First-principles data

| Crystal | Space group | Case | Theory | Remark | Result | observed |
|---|---|---|---|---|---|---|
| PdPt | Pmmn, no. 59 | - | r2SCAN | - | a-axis length 2.754 Å; b-axis lattice constant 3.931 Å; lattice parameter c 5.568 Å; theoretical density 16.61 g cm⁻³; average nearest-neighbour interatomic distance 2.754 Å | - |
| W4Ta | P-1, no. 2 | - | r2SCAN | - | a-axis length 2.769 Å; b-axis lattice constant 4.507 Å; lattice parameter c 6.945 Å; theoretical density 18.74 g cm⁻³; average nearest-neighbour interatomic distance 2.738 Å; average distance d_avg from Ta to the 8 nearest atoms 2.773 Å | - |
| Al5As2P3 | R3m, no. 160 | - | r2SCAN | - | a-axis length 3.930 Å; lattice parameter c 48.13 Å; theoretical density 2.923 g cm⁻³; average nearest-neighbour interatomic distance 2.392 Å | - |
| Mn2SrSb2 | P-3m1, no. 164 | +2% biaxial strain in the (0001) plane | PBEsol | not the ground state | a-axis length 4.344 Å; lattice parameter c 7.808 Å; theoretical density 5.738 g cm⁻³; average nearest-neighbour interatomic distance 2.751 Å; minimum distance from Sr to its nearest neighbors 3.292 Å; d_max from Sr to its first coordination shell 3.292 Å | unstrained Mn2SrSb2 (trigonal CaAl2Si2-type, P-3m1): a = 4.589, c = 7.753 Å (300 K, hexagonal setting, powder XRD) |
| Al3PSb2 | I-4m2 | +0.5% biaxial strain in the (110) plane | r2SCAN | - | a-axis length 4.204 Å; lattice parameter c 17.91 Å; theoretical density 3.731 g cm⁻³; average nearest-neighbour interatomic distance 2.549 Å; minimum distance from Al to its nearest neighbors 2.457 Å; d_max from Al to its first coordination shell 2.643 Å | - |
| PtSnTiSe6 | P312, no. 149 | at 1.5 GPa | r²SCAN+rVV10 | - | a-axis length 6.361 Å; lattice parameter c 5.929 Å; theoretical density 6.677 g cm⁻³; average nearest-neighbour interatomic distance 2.545 Å; minimum distance from Sn to its nearest neighbors 2.679 Å; d_max from Sn to its first coordination shell 2.679 Å | - |
| Ti3ZrTe8 | R-3m, no. 166 | -1.5% uniaxial strain along [1-100] | r²SCAN+D3(BJ) | - | a-axis length 7.550 Å; lattice parameter c 20.77 Å; theoretical density 6.043 g cm⁻³; average nearest-neighbour interatomic distance 2.778 Å; minimum distance from Te to its nearest neighbors 2.763 Å; d_max from Te to its first coordination shell 2.864 Å | - |
| Ru3Sc3BP2 | P-62m, no. 189 | - | r2SCAN | - | a-axis length 6.576 Å; lattice parameter c 3.386 Å; theoretical density 6.690 g cm⁻³; average nearest-neighbour interatomic distance 2.457 Å | - |